Calculated properties

Q: What does HSE06 give for KZnAs (P63/mmc)?
A: The computed energy gap is 1.24 eV.

Q: What does r2SCAN+rVV10 give for Ba4SnS5 (I4)?
A: The computed energy gap is 2.05 eV.

Task: estimate the HSE06 result for Ca2InOsO6 (P21/c).
Answer: computed energy gap 2.36 eV

Q: What does HSE06 with spin-orbit coupling give for ZrGeSb (P4/nmm)?
A: The computed energy gap is 0.00 eV.

Q: What does HSE06 give for Na6OTe2 (P-3m1)?
A: The computed energy gap is 2.30 eV.

Task: estimate the HSE06 result for Cs3BAs2 (C2/c).
Answer: computed energy gap 2.29 eV
Experiment gives Cs3BAs2 (monoclinic) a band gap of 1.8 eV (single crystal).

Task: estimate the r2SCAN result for elpasolite Cs2KInF6 (Fm-3m).
Answer: computed energy gap 6.58 eV

Task: estimate the HSE06 result for CsCuO (Cmcm).
Answer: computed energy gap 2.25 eV

Q: What does r2SCAN give for Ti5SnSb2 (I4/mcm)?
A: The computed energy gap is 0.00 eV.

Task: estimate the r2SCAN result for MgMo2O4 (I-4m2).
Answer: computed energy gap 0.77 eV

Q: What does r2SCAN give for Lu3Fe2Si3 (Cmcm)?
A: The computed energy gap is 0.00 eV.

Q: What does GW (G0W0@HSE06) give for Tl2Sr2O5 (Cmc21)?
A: The computed energy gap is 2.77 eV.

Q: What does DD-r2SCANH with spin-orbit coupling give for Ba3Ti2O7 (Fmm2)?
A: The computed energy gap is 4.55 eV.

Task: estimate the r2SCAN result for MgWRu2 (Fm-3m).
Answer: computed energy gap 0.00 eV

Task: estimate the r2SCAN result for Cu13Ga2 (C2/m).
Answer: computed energy gap 0.00 eV

Q: What does DD-r2SCANH with spin-orbit coupling give for OsPS (P21/c)?
A: The computed energy gap is 1.32 eV.

Task: estimate the HSE06 result for CaMoO3 (Pnma).
Answer: computed energy gap 1.20 eV

Task: estimate the r2SCAN result for ordered Ta0.5Nb0.5C (R-3m).
Answer: computed energy gap 0.00 eV

Q: What does HSE06 give for OsSi2 (Cmce)?
A: The computed energy gap is 1.43 eV.
As measured, OsSi2 (Cmce) has a band gap of 1.4 eV (thermal activation of high-temperature resistivity).

Task: estimate the r2SCAN+rVV10 result for KBaP3O9 (P-1).
Answer: computed energy gap 6.20 eV

Q: What does HSE06 give for Li2FeTiO4 (Cm)?
A: The computed energy gap is 2.02 eV.

Task: estimate the r2SCAN result for MnFe3Si8 (P4/mmm).
Answer: computed energy gap 0.00 eV

Q: What does HSE06 give for CaAg2SnS4 (P-42m)?
A: The computed energy gap is 1.80 eV.

Q: What does HSE06 give for Cu2ZnSiTeS3 (Cm)?
A: The computed energy gap is 1.88 eV.